DFT results

layered alpha-lithium aluminate (under biaxial strain of +1% in the (0001) plane, other dimensions fixed) was studied in PET-OMat-S (machine-learned potential) (remark: without LO-TO splitting), where its top zone-centre optical mode equals 687 cm⁻¹.
Within optB88-vdW, Pt₄S₃Se₅ (P3m1) (P3m1-type order, 38% pairs of dissimilar atoms) is found to have a N(E) within ~0.4 eV of E_F of 0.216 states/eV per atom.
Within DFT (PBE), CaHfO₆Sc₂ (R3) is found to have a cell volume per atom of 12.7 Å³ per atom.
GaAl5P3As3 (P3m1) (at 4 GPa) was studied in DFT (PBEsol), where its cell volume per atom equals 20.6 Å³ per atom.
Within rev-vdW-DF2, TaWSe4 (P-6m2) (+1.5% biaxial strain in the (0001) plane) is found to have a cell parameter a of 3.426 Å, a c lattice constant of 12.90 Å, a density of 8.620 g/cm³, an average distance from each atom to its closest neighbor of 2.586 Å, a shortest Ta–neighbor distance in the first coordination shell of 2.601 Å and a maximum distance from Ta to its first-shell neighbors of 2.601 Å. When unstrained W0.50Ta0.50Se2 (alloy, CdCl2 type, R-3m) is measured, the density is 8.999 g/cm³ (powder, X-ray density).
MoNbSe₈W₂ (P6̄m2) was studied in DFT (PBE) (remark: doubtful: it includes the strain energy of another functional's geometry), where its E_form equals -0.63 eV/atom.
Within WC, thallium (Tl) (Fm3̄m) is found to have a cell volume per atom of 28.4 Å³ per atom. Experimentally, Tl (P63/mmc) has a volume of 28.57 Å³/atom (297 K, diffraction).
marcasite FeS2 (Pnnm) was studied in DFT (PBEsol), where its conduction-band effective mass equals 1.47 m_0.